- CsLi2Cl3 (space group P-4m2), on the lattice of CsLi2Br3: HSE06 elastic stiffness coefficient c$_{33}$ 16.89 GPa, elastic stiffness coefficient c$_{44}$ 4.63 GPa, Poisson's ratio (Hill) 0.228, longitudinal sound speed in the polycrystalline material 2.693 km s⁻¹, isotropic aggregate V$_{S}$ 1.599 km s⁻¹, Debye temperature Θ$_{D}$ from the average sound velocity 169.0 K
- Sc$_{3}$Ru$_{2}$Ga (space group P4/mmm): HSE06 elastic stiffness coefficient c$_{33}$ 180.2 GPa, elastic stiffness coefficient c$_{44}$ 67.64 GPa, Poisson's ratio (Hill) 0.272, longitudinal sound speed in the polycrystalline material 5.697 km s⁻¹, isotropic aggregate V$_{S}$ 3.187 km s⁻¹, Debye temperature Θ$_{D}$ from the average sound velocity 409.7 K
- ZrP$_{2}$O$_{6}$Cl$_{2}$ (space group P$\bar{3}$m1): rev-vdW-DF2 elastic stiffness coefficient c$_{33}$ 34.46 GPa, elastic stiffness coefficient c$_{44}$ 30.93 GPa, Poisson's ratio (Hill) 0.206, directional harmonic mean hole mass ⟨1/m$_{h}$*⟩⁻¹ 4.952 m₀
- ordered Mg$_{0.25}$Zn$_{0.75}$Ni (space group P4/mmm), cell parameters taken from MgPd$_{4}$Zn$_{3}$: r2SCAN elastic stiffness coefficient c$_{33}$ 72.65 GPa, elastic stiffness coefficient c$_{44}$ 54.76 GPa, Poisson's ratio (Hill) 0.226, longitudinal sound speed in the polycrystalline material 3.958 km s⁻¹, isotropic aggregate V$_{S}$ 2.356 km s⁻¹, Debye temperature Θ$_{D}$ from the average sound velocity 320.0 K
- CoReAs2 (space group P63/mmc): PBEsol elastic stiffness coefficient c$_{33}$ 349.5 GPa, elastic stiffness coefficient c$_{44}$ 142.0 GPa, Poisson's ratio (Hill) 0.370
- NbPt2Al5 (space group I4/mmm): PBEsol elastic stiffness coefficient c$_{33}$ 236.4 GPa, elastic stiffness coefficient c$_{44}$ 87.28 GPa, Poisson's ratio (Hill) 0.300, longitudinal sound speed in the polycrystalline material 5.268 km s⁻¹, isotropic aggregate V$_{S}$ 2.815 km s⁻¹, Debye temperature Θ$_{D}$ from the average sound velocity 378.0 K
- CaCo$_{2}$Pb$_{2}$ (space group I4/mmm): HSE06 elastic stiffness coefficient c$_{33}$ 126.5 GPa, elastic stiffness coefficient c$_{44}$ 24.45 GPa, Poisson's ratio (Hill) 0.314, longitudinal sound speed in the polycrystalline material 3.580 km s⁻¹, isotropic aggregate V$_{S}$ 1.863 km s⁻¹, Debye temperature Θ$_{D}$ from the average sound velocity 224.6 K
- HfRuI$_{6}$ (space group P$\bar{3}$1m): LDA elastic stiffness coefficient c$_{33}$ 54.07 GPa, elastic stiffness coefficient c$_{44}$ 11.49 GPa, Poisson's ratio (Hill) 0.241
- ordered InP$_{0.875}$Sb$_{0.125}$ (space group P$\bar{4}$m2): PBEsol elastic stiffness coefficient c$_{33}$ 88.83 GPa, elastic stiffness coefficient c$_{44}$ 40.03 GPa, Poisson's ratio (Hill) 0.292, Vickers hardness H$_{V}$ from an empirical formula 4.573 GPa, longitudinal sound speed in the polycrystalline material 4.571 km s⁻¹, isotropic aggregate V$_{S}$ 2.476 km s⁻¹
- Ti$_{4}$AlC$_{2}$O (space group P$\bar{6}$m2): PBEsol elastic stiffness coefficient c$_{33}$ 352.2 GPa, elastic stiffness coefficient c$_{44}$ 128.2 GPa, Poisson's ratio (Hill) 0.197, longitudinal sound speed in the polycrystalline material 8.923 km s⁻¹, isotropic aggregate V$_{S}$ 5.483 km s⁻¹, Debye temperature Θ$_{D}$ from the average sound velocity 795.1 K
- Sc3Cd2In (space group P4/mmm): PBEsol elastic stiffness coefficient c$_{33}$ 87.35 GPa, elastic stiffness coefficient c$_{44}$ 65.49 GPa, Poisson's ratio (Hill) 0.318
- CaAuP (space group I-4m2): PBEsol elastic stiffness coefficient c$_{33}$ 166.8 GPa, elastic stiffness coefficient c$_{44}$ 24.67 GPa, Poisson's ratio (Hill) 0.348, longitudinal sound speed in the polycrystalline material 4.064 km s⁻¹, isotropic aggregate V$_{S}$ 1.963 km s⁻¹, Debye temperature Θ$_{D}$ from the average sound velocity 239.1 K
- Zr$_{4}$HfSiN$_{2}$ (space group P$\bar{6}$m2): PBEsol elastic stiffness coefficient c$_{33}$ 286.4 GPa, elastic stiffness coefficient c$_{44}$ 68.83 GPa, Poisson's ratio (Hill) 0.295, longitudinal sound speed in the polycrystalline material 5.776 km s⁻¹, isotropic aggregate V$_{S}$ 3.115 km s⁻¹, Debye temperature Θ$_{D}$ from the average sound velocity 408.9 K
- V$_{2}$NbCu$_{3}$ (space group P4/mmm): PBEsol elastic stiffness coefficient c$_{33}$ 252.2 GPa, elastic stiffness coefficient c$_{44}$ 124.6 GPa, Poisson's ratio (Hill) 0.342, longitudinal sound speed in the polycrystalline material 5.742 km s⁻¹, isotropic aggregate V$_{S}$ 2.812 km s⁻¹, Debye temperature Θ$_{D}$ from the average sound velocity 400.6 K
- V$_{2}$GaB (space group P6$_{3}$/mmc): HSE06 elastic stiffness coefficient c$_{33}$ 302.7 GPa, elastic stiffness coefficient c$_{44}$ 143.4 GPa, Poisson's ratio (Hill) 0.235, longitudinal sound speed in the polycrystalline material 7.280 km s⁻¹, isotropic aggregate V$_{S}$ 4.284 km s⁻¹, Debye temperature Θ$_{D}$ from the average sound velocity 614.7 K
- cadmium metastannate (CdSnO$_{3}$) (space group R32): PBEsol elastic stiffness coefficient c$_{33}$ 201.5 GPa, elastic stiffness coefficient c$_{44}$ 48.76 GPa, Poisson's ratio (Hill) 0.355, longitudinal sound speed in the polycrystalline material 5.517 km s⁻¹, isotropic aggregate V$_{S}$ 2.614 km s⁻¹, Debye temperature Θ$_{D}$ from the average sound velocity 372.8 K [measured: CdSnO3 (perovskite structure, Pnma): longitudinal speed of sound = 6.33 km/s (polycrystal), transverse speed of sound = 3.38 km/s (polycrystal)]
- BBr3 (space group P63/m), at 8 GPa: r²SCAN+D3(BJ) elastic stiffness coefficient c$_{33}$ 77.31 GPa, elastic stiffness coefficient c$_{44}$ 15.52 GPa, Poisson's ratio (Hill) 0.291
- BeHgSiSe4 (space group I-4): r2SCAN elastic stiffness coefficient c$_{33}$ 67.17 GPa, elastic stiffness coefficient c$_{44}$ 34.75 GPa, Poisson's ratio (Hill) 0.267, longitudinal sound speed in the polycrystalline material 3.803 km s⁻¹, isotropic aggregate V$_{S}$ 2.144 km s⁻¹, Debye temperature Θ$_{D}$ from the average sound velocity 247.3 K
- barium molybdate(VI) (BaMoO$_{4}$) (space group I4$_{1}$/amd): r2SCAN elastic stiffness coefficient c$_{33}$ 139.4 GPa, elastic stiffness coefficient c$_{44}$ 14.92 GPa, Poisson's ratio (Hill) 0.395, longitudinal sound speed in the polycrystalline material 4.147 km s⁻¹, isotropic aggregate V$_{S}$ 1.725 km s⁻¹, Debye temperature Θ$_{D}$ from the average sound velocity 217.3 K [measured: BaMoO4 (I41/a): Debye temperature = 295 K (calorimetric, relaxation calorimetry at very low temperatures)]
- Mo$_{3}$InC$_{2}$ (space group P6$_{3}$/mmc): PBEsol elastic stiffness coefficient c$_{33}$ 352.6 GPa, elastic stiffness coefficient c$_{44}$ 86.24 GPa, Poisson's ratio (Hill) 0.309, longitudinal sound speed in the polycrystalline material 6.182 km s⁻¹, isotropic aggregate V$_{S}$ 3.248 km s⁻¹, Debye temperature Θ$_{D}$ from the average sound velocity 460.4 K
- NbW$_{4}$ (space group I4/m): r2SCAN elastic stiffness coefficient c$_{33}$ 499.1 GPa, elastic stiffness coefficient c$_{44}$ 119.2 GPa, Poisson's ratio (Hill) 0.299, longitudinal sound speed in the polycrystalline material 5.239 km s⁻¹, isotropic aggregate V$_{S}$ 2.806 km s⁻¹, Debye temperature Θ$_{D}$ from the average sound velocity 368.3 K
- MgYRh$_{2}$Sn$_{2}$ (space group P$\bar{3}$m1), cell parameters taken from MgYRh$_{2}$Ge$_{2}$: HSE06 elastic stiffness coefficient c$_{33}$ 180.1 GPa, elastic stiffness coefficient c$_{44}$ 91.19 GPa, Poisson's ratio (Hill) 0.330, longitudinal sound speed in the polycrystalline material 5.402 km s⁻¹, isotropic aggregate V$_{S}$ 2.722 km s⁻¹, Debye temperature Θ$_{D}$ from the average sound velocity 351.1 K
- V$_{2}$WMn$_{2}$ (space group R$\bar{3}$m): PBEsol elastic stiffness coefficient c$_{33}$ 402.1 GPa, elastic stiffness coefficient c$_{44}$ 128.0 GPa, Poisson's ratio (Hill) 0.310, longitudinal sound speed in the polycrystalline material 6.268 km s⁻¹, isotropic aggregate V$_{S}$ 3.291 km s⁻¹, Debye temperature Θ$_{D}$ from the average sound velocity 473.9 K
- Nb3Si2 (space group P4/mbm): PBEsol elastic stiffness coefficient c$_{33}$ 304.6 GPa, elastic stiffness coefficient c$_{44}$ 139.0 GPa, Poisson's ratio (Hill) 0.257, longitudinal sound speed in the polycrystalline material 7.159 km s⁻¹, isotropic aggregate V$_{S}$ 4.097 km s⁻¹, Debye temperature Θ$_{D}$ from the average sound velocity 542.3 K
- Co$_{3}$Mo$_{2}$Al (space group P4/mmm): PBEsol elastic stiffness coefficient c$_{33}$ 379.7 GPa, elastic stiffness coefficient c$_{44}$ 178.0 GPa, Poisson's ratio (Hill) 0.268, longitudinal sound speed in the polycrystalline material 6.935 km s⁻¹, isotropic aggregate V$_{S}$ 3.902 km s⁻¹, Debye temperature Θ$_{D}$ from the average sound velocity 563.7 K
- LuAsO$_{3}$ (space group R3m): PBEsol elastic stiffness coefficient c$_{33}$ 74.12 GPa, elastic stiffness coefficient c$_{44}$ 20.36 GPa, Poisson's ratio (Hill) 0.360, longitudinal sound speed in the polycrystalline material 4.311 km s⁻¹, isotropic aggregate V$_{S}$ 2.014 km s⁻¹, Debye temperature Θ$_{D}$ from the average sound velocity 265.8 K
- ScAsTe (space group P4/nmm): PBEsol elastic stiffness coefficient c$_{33}$ 121.3 GPa, elastic stiffness coefficient c$_{44}$ 33.69 GPa, Poisson's ratio (Hill) 0.274, longitudinal sound speed in the polycrystalline material 4.616 km s⁻¹, isotropic aggregate V$_{S}$ 2.575 km s⁻¹, Debye temperature Θ$_{D}$ from the average sound velocity 307.7 K
- LiAgWO4 (space group I-4): PBEsol elastic stiffness coefficient c$_{33}$ 62.93 GPa, elastic stiffness coefficient c$_{44}$ 13.29 GPa, Poisson's ratio (Hill) 0.384, longitudinal sound speed in the polycrystalline material 3.069 km s⁻¹, isotropic aggregate V$_{S}$ 1.333 km s⁻¹, Debye temperature Θ$_{D}$ from the average sound velocity 179.5 K
- Rb$_{2}$AlF$_{6}$ (space group P$\bar{3}$m1), pressurized to 15 GPa: PBEsol elastic stiffness coefficient c$_{33}$ 134.8 GPa, elastic stiffness coefficient c$_{44}$ 18.85 GPa, Poisson's ratio (Hill) 0.394, longitudinal sound speed in the polycrystalline material 5.248 km s⁻¹, isotropic aggregate V$_{S}$ 2.194 km s⁻¹, Debye temperature Θ$_{D}$ from the average sound velocity 323.8 K
- Ti2SiAsTe2 (space group P-4m2): r²SCAN+D3(BJ) elastic stiffness coefficient c$_{33}$ 50.54 GPa, elastic stiffness coefficient c$_{44}$ 22.21 GPa, Poisson's ratio (Hill) 0.215
- Ba2SnGeO6 (space group P4/mmm): PBEsol elastic stiffness coefficient c$_{33}$ 277.9 GPa, elastic stiffness coefficient c$_{44}$ 112.9 GPa, Poisson's ratio (Hill) 0.223, longitudinal sound speed in the polycrystalline material 6.411 km s⁻¹, isotropic aggregate V$_{S}$ 3.827 km s⁻¹, Debye temperature Θ$_{D}$ from the average sound velocity 536.4 K
- Hf$_{4}$MoN$_{4}$ (space group I4/m), cell parameters taken from Hf$_{4}$ZrN$_{4}$: r2SCAN elastic stiffness coefficient c$_{33}$ 521.6 GPa, elastic stiffness coefficient c$_{44}$ 129.9 GPa, Poisson's ratio (Hill) 0.238, longitudinal sound speed in the polycrystalline material 5.464 km s⁻¹, isotropic aggregate V$_{S}$ 3.204 km s⁻¹, Debye temperature Θ$_{D}$ from the average sound velocity 450.0 K